Computed values

NbTi2CN2 (Amm2) / PBEsol / V/N: 10.2 Å³ per atom
intermetallic Ti6AgSn (P-6m2) / r2SCAN / V/N: 17.4 Å³ per atom
CdIn2SiO6 (R3), ε_biax = +2.25% in the (0001) plane / PBEsol / V/N: 11.7 Å³ per atom
SrH2GeO2BrCl (Cm) / MACE-MPA-0 (machine-learned potential) / V/N: 17.8 Å³ per atom
pyrite-type TiO2 / mBEEF / V/N: 9.6 Å³ per atom; vs lab value: TiO2 (P42/mnm): volume = 10.41 Å³/atom (diffraction)
10H-SiC (P3m1) / OFR2 / V/N: 10.4 Å³ per atom; vs lab value: volume = 10.34 Å³/atom (diffraction)
GaAl3 (Cmmm) / HSE06 / V/N: 16.6 Å³ per atom
C2INO (P-1), at 8 GPa / r²SCAN+D3(BJ) / V/N: 14.7 Å³ per atom
L12 Ni3Fe / PBEsol / V/N: 10.6 Å³ per atom; vs lab value: volume = 11.14 Å³/atom (diffraction)
luzonite-type In0.25Ga0.75P (P-43m) / WC / V/N: 21.5 Å³ per atom
MgAg2SnTe4 (I-4) / PET-MAD-S 1.6 (machine-learned potential) / V/N: 33.6 Å³ per atom
thallium mercury indium chloride TlHgInCl6 (P312) / r2SCAN / V/N: 30.9 Å³ per atom
magnesium gallium tin nitride MgGa2SnN4 (I-42m) / PET-OMAD-S+D3(BJ) (machine-learned potential) / V/N: 12.4 Å³ per atom
iron oxide FeO (P42/mmc) / HSE06 (remark: not the ground state; doubtful: it relaxed to a cell whose proportions differ from the given one's by over 8%) / V/N: 12.3 Å³ per atom; vs lab value: FeO (R-3m): volume = 10.05 Å³/atom (10 K, diffraction)
ordered Sc0.75Al0.25N (Pm-3m), -0.75% uniaxial deformation along [001] / HSE06 / V/N: 10.7 Å³ per atom
AgBSe2 (I-42d) / r²SCAN+SOC / V/N: 19.1 Å³ per atom
NaLi3S2 (P-4m2) / PBEsol / V/N: 17.2 Å³ per atom
calcium palladium aluminum silicide CaPdAlSi2 (I-4m2) / r2SCAN / V/N: 17.5 Å³ per atom
In3GaSeS3 (Pm), ε_biax = -3% in the (001) plane / HISS+SOC / V/N: 24.0 Å³ per atom
As2Se3 (C2/m), -0.5% uniaxial strain along [010] / HSE06+D3(BJ) / V/N: 22.3 Å³ per atom; vs lab value: unstrained As2Se3 (C2/m): volume = 23.13 Å³/atom (diffraction)
PS (C2/c), at 2 gigapascals / r²SCAN+D3(BJ) / V/N: 20.7 Å³ per atom; vs lab value: PS (C2/c) at ambient pressure: volume = 23.57 Å³/atom (diffraction)
intermetallic Ti2MoCu (P4/mmm) / r2SCAN / V/N: 15.1 Å³ per atom
intermetallic Ta2FeCoCu4 (Cmmm) / PBEsol / V/N: 12.4 Å³ per atom
Ge5STe4 (R3m) / r²SCAN+rVV10 (remark: doubtful: it relaxed to a cell whose proportions differ from the given one's by over 8%) / V/N: 32.6 Å³ per atom
K2HfF4Cl2 (C2/m) / vdW-DF3-opt1 / V/N: 19.4 Å³ per atom
tin germanide SnGe13 (I-4m2) / PBEsol / V/N: 23.6 Å³ per atom
vanadium germanide VGe (P213) / HSE06 / V/N: 14.0 Å³ per atom
ZrTa3Si4Te4 (I4mm) / HSE06+D3(BJ) / V/N: 19.7 Å³ per atom
intermetallic Ba10CaLa (I4/mmm), ε_biax = +2% in the (100) plane / mBEEF / V/N: 63.5 Å³ per atom
intermetallic Ag2NiCu (P4/mmm) / PET-OMat-S (machine-learned potential) / V/N: 14.4 Å³ per atom
rubidium silver platinum fluoride RbAgPtF6 (P312) / r2SCAN / V/N: 19.3 Å³ per atom
cesium sodium mercury fluoride CsNaHgF6 (P3m1) / PBEsol (remark: doubtful: two programs disagree under PBEsol) / V/N: 19.1 Å³ per atom